GGA-PBEsol predicts that tetragonal TaYO<sub>4</sub> (P-4m2, tetragonal) has a V/N of 11.2 Å3/atom. In the lab, TaYO4 (P2/c) shows a volume of 12.22 Å³/atom (diffraction).
GGA-PBEsol gives orthorhombic Al<sub>2</sub>GaLa<sub>2</sub>As (Imm2, orthorhombic) (ε<sub>biax</sub> = +1.6% in the (001) plane) a V/N of 23.5 Å3/atom.
GGA-PBEsol predicts that NaMnAs (P4/nmm) has a V/N of 19.0 Å3/atom. As measured, it has a volume of 20.87 Å³/atom (diffraction).
PET-OMat-S (machine-learned potential) gives RuFe (R-3m) (remark: not the ground state) a V/N of 12.9 Å3/atom.
MACE-MPA-0 (machine-learned potential) gives cubic VRb<sub>4</sub>S<sub>4</sub> (P-43m, cubic) (ε<sub>biax</sub> = +2% in the (110) plane) a V/N of 33.4 Å3/atom.
GGA-PBE predicts that trigonal Pb<sub>6</sub>S<sub>5</sub>Se (P-3m1, trigonal) (ε<sub>biax</sub> = +1.2% in the (0001) plane) has a V/N of 27.9 Å3/atom.
optB88-vdW gives Sn2Si4C3Ge3 (P3m1) a V/N of 17.4 Å3/atom.
PBE+D3(BJ) gives trigonal Mo<sub>2</sub>S<sub>3</sub>Te (P3m1, trigonal) a V/N of 18.8 Å3/atom.
PW91 predicts that triclinic MoW<sub>3</sub> (P-1, triclinic) has a V/N of 16.1 Å3/atom.
GFN1-xTB (tight binding) predicts that monoclinic AlGa<sub>5</sub>P<sub>6</sub> (Cm, monoclinic) (ε<sub>biax</sub> = -2% in the (001) plane) has a V/N of 21.7 Å3/atom.
RPBE gives monoclinic AlGa<sub>5</sub>N<sub>6</sub> (Cm, monoclinic) (ε<sub>biax</sub> = +3% in the (100) plane) a V/N of 12.4 Å3/atom.
GGA-PBEsol predicts that In3NAs2 (Imm2) (+1% biaxial strain in the (001) plane) has a V/N of 23.3 Å3/atom.
GGA-PBEsol predicts that trigonal TaSi<sub>2</sub>C<sub>3</sub> (P3m1, trigonal) has a V/N of 11.6 Å3/atom.
GGA-PBE predicts that Nd3Co13B2 (P6/mmm) has a V/N of 13.3 Å3/atom. When it is measured, the volume is 13.35 Å³/atom (diffraction).
GGA-PBE predicts that TiPtSi2 (Pmn21) (-1.5% biaxial strain in the (001) plane) has a V/N of 14.4 Å3/atom.
GGA-PBE predicts that orthorhombic Pt<sub>2</sub>GeSi (Pmn2<sub>1</sub>, orthorhombic) (ε<sub>biax</sub> = +3% in the (001) plane) has a V/N of 16.6 Å3/atom.